Calculated properties

Calculations on a (100) film of BaZrN2 (about 10 Å thick, with Pb for the outermost Ba) with vdW-DF3-opt2 yield a calculated smallest valence-to-conduction band gap at the same k-point of 1.289 eV.
With HSE06, we obtain for La3PAs2(001) surface (Immm) (12.9 Å film) a calculated smallest valence-to-conduction band gap at the same k-point of 0.572 eV.
With HISS, we obtain for BaMg2P2O8 (P-3) a calculated smallest valence-to-conduction band gap at the same k-point of 7.583 eV.
With LAK, we obtain for the (010) surface of BaN6 (P21/m) (10.8 Å film) a calculated smallest valence-to-conduction band gap at the same k-point of 4.325 eV.
Calculations on Ge (P42/mnm) with r2SCAN+D3(BJ) yield a calculated smallest valence-to-conduction band gap at the same k-point of 1.205 eV.
With sX-LDA, we obtain for laurionite-type HPbOI a calculated smallest valence-to-conduction band gap at the same k-point of 3.409 eV.
Calculations on Cs2WO2F4(010) surface (C2/m) (9.2 Å film) with HISS yield a calculated smallest valence-to-conduction band gap at the same k-point of 4.927 eV.
With sX-LDA, we obtain for In3Al2P3As2(100) surface (Imm2) (8.2 Å film) a calculated smallest valence-to-conduction band gap at the same k-point of 1.573 eV.
Calculations on the (100) surface of Ba4SbTe2Br (I4/mmm) (6.9 Å film) with HSE06 yield a calculated smallest valence-to-conduction band gap at the same k-point of 1.587 eV.
With rev-vdW-DF2, we obtain for Hg2Zn3Se4Te(010) surface (R3m) (4.2 Å film) a calculated smallest valence-to-conduction band gap at the same k-point of 1.612 eV.
Calculations on Y2Sc4Sn3O2(101) surface (I4/mmm) (8.5 Å film) with r2SCAN (remark: doubtful: the gap is so narrow that the bands may be crossed or inverted) yield a calculated smallest valence-to-conduction band gap at the same k-point of 0.110 eV.
Calculations on NaLuSe2 (R-3m) with HSE06 yield a calculated smallest valence-to-conduction band gap at the same k-point of 3.936 eV.
Calculations on Cs2PdHgCl6(100) surface (I4/mmm) (11.1 Å film) with r2SCAN yield a calculated smallest valence-to-conduction band gap at the same k-point of 1.200 eV.
With r2SCAN, we obtain for Cu2HgGeS3Se(010) surface (Cm) (3.9 Å film) a calculated smallest valence-to-conduction band gap at the same k-point of 1.452 eV.
Calculations on FrPbSb(010) surface (C2/m) (9.2 Å film) with r2SCAN (remark: doubtful: the gap is so narrow that the bands may be crossed or inverted) yield a calculated smallest valence-to-conduction band gap at the same k-point of 0.243 eV.
With HSE06, we obtain for GaAl2N3(100) surface (I-4m2) (6.3 Å film) a calculated smallest valence-to-conduction band gap at the same k-point of 3.400 eV. Experimentally, GaAl2N3 (alloy, P63mc) has a band gap of 4.87 eV (film, optical transmittance and reflectance).
With HSEsol, we obtain for Na3BrI2(001) surface (Immm) (13.3 Å film) a calculated smallest valence-to-conduction band gap at the same k-point of 4.060 eV.
Calculations on a two-dimensional (2D) nanosheet of HfZr2TiS8 (Pm) (2 layers) with HISS yield a calculated smallest valence-to-conduction band gap at the same k-point of 1.935 eV and a hole eff. mass (directional harmonic avg.) of 0.261 m_0.
Calculations on ordered TlCl0.6Br0.4(010) surface (C2/m) (4.4 Å film) with HSE06 yield a calculated smallest valence-to-conduction band gap at the same k-point of 4.346 eV.
With PBEsol+D3, we obtain for the (100) surface of InAlSb2 (P-4m2) (11.2 Å film) a calculated smallest valence-to-conduction band gap at the same k-point of 0.920 eV.
With HSE06, we obtain for ordered Cd0.4Zn0.6Se(11-20) surface (R3m) (4.1 Å film) a calculated smallest valence-to-conduction band gap at the same k-point of 3.091 eV.
Calculations on the (11-20) surface of ilmenite-type ZnSnO3 (R-3) (5.3 Å film) with HSE06 yield a calculated smallest valence-to-conduction band gap at the same k-point of 3.186 eV. In experiments on bulk ZnSnO3 (R-3), the band gap is 3.7 eV (powder, optical absorption).
With r2SCAN, we obtain for a (11-20)-oriented film of Rb2K2BeAs2 (about 8 Å thick (on the ordered crystal's own axes), with Mg for the outermost Be) a calculated smallest valence-to-conduction band gap at the same k-point of 0.604 eV.
With HSE06, we obtain for Cs2TiBr5I(100) surface (I4mm) (15.3 Å film) a calculated smallest valence-to-conduction band gap at the same k-point of 2.442 eV.